First-principles data

| crystal | symmetry | case | functional | remark | result | observed |
|---|---|---|---|---|---|---|
| Al2IrRh | P4/mmm | 193Ir Mössbauer spectrum | DFT (r2SCAN) | - | quadrupolar splitting for Ir -0.31 mm/s; principal component of the electric field gradient at the iridium site -2.01 ×10²¹ V/m²; ηQ(Ir) 0.00 | - |
| Cr2CeTlO8 | C2/m | - | r²SCAN+U shifted to the HSE06 gap | - | calculated blueshift of the absorption onset from the bandgap 2.58 eV; direct-transition absorption onset at α = 10 × 10⁴ cm⁻¹ 4.66 eV; linear absorption coefficient (direct transitions, 589 nm) 0.20 per μm; photovoltaic efficiency limit of a 0.5 μm film from direct optical transitions 2.4 % | - |
| amorphous Ge0.3333O0.6667 | - | carbon substitutional on oxygen, site-averaged | hybrid DFT (HSE06) | this method missed its lab check; a learned potential made the glass; only 3 of 6 sites gave a value | E_vert(+1→0) referenced to the valence band maximum 5.10 eV; energy separation from the vertical +1 → 0 level up to the conduction band edge 0.15 eV | - |
| monoclinic ZrO2 | P21/c | Cl on O's site next to Si on Zr's site | hybrid DFT (HSE06) | the host may rearrange around Cl_O–Si_Zr(+3) | metastable transition level (4+/3+) above Ev 0.23 eV | - |
| NbCuK2S4 | Fddd | based on the r²SCAN-rVV10 crystal structure | G0W0 and the Bethe-Salpeter equation, for the lowest exciton, which may be dark or indirect | estimated for the indirect exciton, with the direct one at 2.67 eV | calculated optical band gap 2.48 eV | - |
| orthorhombic antiperovskite Ba3GeO | - | - | r²SCAN with spin–orbit coupling | The undoped crystal's own electrons and holes change the coefficient by 10 μV/K or more up to 10¹⁹ per cm³ at 600 K and up to 10²⁰ at 900 K, and the second set's often at heavier doping and lower temperature too. Those values hang on the gap, and on giving electrons and holes the same relaxation time. r2SCAN usually makes a gap too narrow | 900 K thermoelectric power (TEP) without doping -3 uV/K | - |
| Ge3O4 | P42/mbc | sulfur substitutional on oxygen, at (0.33, 0.83, 0.25), Wyckoff 8g, synthesis conditions most conducive to this defect | r²SCAN with HSE06 band edges | further charges may be stable | E_form at the VBM (q = +1) 0.77 eV | - |
| In2Mg2LaSr2 | R-3m | - | DFT (r2SCAN) | - | principal component of the electric field gradient at the indium site 9.34 ×10²¹ V/m²; ηQ(In) 0.00; absolute value of eQV_zz/h at the indium nucleus 174 MHz; highest NQR transition frequency for In 29.1 MHz | - |
| Rb3HgNi2F9 | P-3m1 | - | r²SCAN+U | - | principal component of the electric field gradient at the mercury site -3.70 ×10²¹ V/m²; ηQ(Hg) 0.00; absolute value of eQV_zz/h at the mercury nucleus 34.6 MHz; highest NQR transition frequency for Hg 17.3 MHz; principal component of the electric field gradient at the nickel site 0.012 ×10²¹ V/m²; ηQ(Ni) 0.00 | - |
| LaAuSb2 | P4/nmm | - | revPBE+D3 | - | elastic modulus C33 92.9 GPa; elastic modulus C44 40.3 GPa; elastic modulus C66 53.3 GPa | - |
| SnIn3Ir | C2/m | 193Ir Mössbauer spectrum | DFT (r2SCAN) | - | quadrupolar splitting for Ir -0.86 mm/s; principal component of the electric field gradient at the iridium site -5.59 ×10²¹ V/m²; ηQ(Ir) 0.03 | - |
| AuPd2La3 | R-3c | 197Au Mössbauer spectrum | DFT (r2SCAN) | - | quadrupolar splitting for Au -2.44 mm/s; principal component of the electric field gradient at the gold site -23.1 ×10²¹ V/m²; ηQ(Au) 0.00 | - |
| Pd2IrMg3 | Cmmm | 193Ir Mössbauer spectrum | DFT (r2SCAN) | - | quadrupolar splitting for Ir 0.44 mm/s; principal component of the electric field gradient at the iridium site 2.83 ×10²¹ V/m²; ηQ(Ir) 0.13 | - |
| AuAsS | Pca21 | - | GW (G0W0@r²SCAN) | - | calculated band gap Eg 0.85 eV | - |
| Al2Au2AgY | P-3m1 | - | DFT (r2SCAN) | - | absolute value of eQV_zz/h at the gold nucleus 143 MHz; highest NQR transition frequency for Au 71.6 MHz | - |
| L-SbOF | - | n-type carriers | HSE06 with spin–orbit coupling | - | peak τ-scaled power factor σS²/τ at 600 K under the constraint abs(S) ≥ 100 μV K⁻¹ 27 ×10¹⁰ W/(m K² s) | - |
| CaFeSi | P4/nmm | - | r²SCAN with spin–orbit coupling | - | Fe orbital moment for magnetization along the c axis 0.053 μB; Fe orbital magnetic moment (spin quantization axis along [1 −1 0]) 0.052 μB | - |
| wurtzite GaN | P63mc | europium substitutional on gallium | r²SCAN with HSE06 band edges | - | acceptor level (0/-) above Ev 2.63 eV; acceptor level (0/-) below Ec 0.56 eV | - |
| 3R-FeCuO2 | - | - | hybrid DFT (HSE06) | - | atomic volume 11.4 Å3/atom | volume 11.41 Å³/atom (diffraction) |
| PtCu2Au3 | C2/m | - | DFT (r2SCAN) | - | principal component of the electric field gradient at the platinum site -5.93 ×10²¹ V/m²; ηQ(Pt) 0.57 | - |
| Sc2Ca2Si2O | I4/mmm | hole carriers | HSE06 with spin–orbit coupling | - | thermoelectric power at 300 K and a carrier density of 1e+18 cm⁻³ -18 uV/K; thermoelectric power at 300 K and a carrier density of 1e+19 cm⁻³ -14 uV/K; thermoelectric power at 300 K and a carrier density of 1e+20 cm⁻³ 32 uV/K; thermoelectric power at 300 K and a carrier density of 1e+21 cm⁻³ 16 uV/K | - |
| SiH on antimonene | - | - | r²SCAN+rVV10 | - | interface dipole energy -0.074 eV | - |
| Y3TaO7 | C2221 | W on Ta's site, in the growth that favours it most | r²SCAN with HSE06 band edges | further charges may be stable | E_form at the VBM (q = +1) -2.87 eV; E_form at the VBM (q = 0) 0.64 eV; E_form at the VBM (q = -1) 4.81 eV; E_form at the VBM (q = -2) 8.85 eV; E_form at the VBM (q = -3) 13.18 eV | - |
| PdBaTeO6 | P312 | - | DFT (r2SCAN) | - | h⁺ polaron eff. mass 12 mₑ | - |